Compound & Symmetry & Case & Functional & Average volume per atom [A^3/atom] & experimental value \\
\hline
Li2La2Ti3O10 & I4/mmm & - & PET-OMat-S+D3(BJ) (machine-learned potential) & 11.4 & - \\
ZrGeSiO6 & P2 & - & DFT-PBE & 18.7 & - \\
willemite-II Si3N4 & I-43d & - & PBE+D3 & 9.7 & Si3N4 (P63/m): volume 10.39 Å³/atom (150 K, diffraction) \\
ordered HgSe0.2Te0.8 & Cm & (001) biaxial strain, ε = +1% & PET-OMat-S+D3(BJ) (machine-learned potential) & 34.2 & - \\